Simulation summary

## Al₂GaN₃ (#156), under biaxial strain of -0.75% in the (101̄0) plane
PBEsol results
volume per atom: 10.7 Å³/atom

## SiVZr (#129)
LDA results
volume per atom: 15.6 Å³/atom
lab value: volume = 16.41 Å³/atom (diffraction)

## zinc-blende GaAs (F-43m), -2% biaxial strain in the (001) plane
LDA results
volume per atom: 21.6 Å³/atom
lab value: unstrained GaAs (F-43m): volume = 22.59 Å³/atom (diffraction)

## CoPt2NiSi4 (Pm)
MACE-MPA-0 (machine-learned potential) results
volume per atom: 13.6 Å³/atom

## Ga₃InO₆ (#146), +1.5% [0001] uniaxial strain
PBEsol results
volume per atom: 10.5 Å³/atom

## Ag₂Cu₃InSn₂ (#6)
PET-OMAD-S (machine-learned potential) results
volume per atom: 17.5 Å³/atom

## CHf₄N₂ (#119)
PET-MAD-S 1.6 (machine-learned potential) results
volume per atom: 13.5 Å³/atom

## CuPt-ordered AlAs₂Ga
LDA results
volume per atom: 22.4 Å³/atom

## Fe₄Si₃Sn (#146)
SevenNet-0 (machine-learned potential) results
volume per atom: 12.6 Å³/atom

## GaHgO₆Sn₂ (#146), under biaxial strain of +2% in the (0001) plane
CHGNet 0.3.0 (machine-learned potential) results
volume per atom: 13.0 Å³/atom

## GeO₆Si₂ (#5), under biaxial strain of -3% in the (001) plane
CHGNet 0.3.0 (machine-learned potential) results
volume per atom: 13.2 Å³/atom

## AuBr (P42/ncm)
PBE+D3(BJ) results
volume per atom: 27.3 Å³/atom
lab value: volume = 28.02 Å³/atom (diffraction)

## Al₄CuTi (#38), under biaxial strain of +0.5% in the (001) plane
EAM (force field) results
volume per atom: 16.2 Å³/atom

## rock-salt GeSe (Fm-3m)
MS2 results
volume per atom: 21.7 Å³/atom
lab value: GeSe (Pnma): volume = 22.57 Å³/atom (diffraction)

## CaCuMgS₃ (#189)
PBE results
volume per atom: 21.0 Å³/atom

## Ru₂TiW (#123), under biaxial strain of -1.5% in the (001) plane
r²SCAN results
volume per atom: 14.4 Å³/atom

## CrO₄V (#65)
PET-OMat-S (machine-learned potential) results
volume per atom: 10.2 Å³/atom
lab value: CrO4V (Cmcm): volume = 11.38 Å³/atom (diffraction)

## Cu₄NiZn₅ (#123), under biaxial strain of +0.8% in the (001) plane
PBE results
volume per atom: 13.0 Å³/atom

## Ge₃Ni₅ (#15), -2% [001] uniaxial strain
PBEsol results
volume per atom: 11.9 Å³/atom

## HgMn₂Te₃ (#44)
PET-OMat-S (machine-learned potential) results
remark: not the ground state
volume per atom: 33.4 Å³/atom

## F₄InLi (#166)
PBE results
volume per atom: 12.2 Å³/atom
lab value: F4InLi (Pbcn): volume = 11.54 Å³/atom (diffraction)

## InPt₂Sb (#11)
PBE results
volume per atom: 19.9 Å³/atom

## beta-Bi₂O₃
MACE-MPA-0 (machine-learned potential) results
volume per atom: 19.0 Å³/atom
lab value: volume = 16.88 Å³/atom (diffraction)

## CrLaP₃ (#194)
PBE results
volume per atom: 17.7 Å³/atom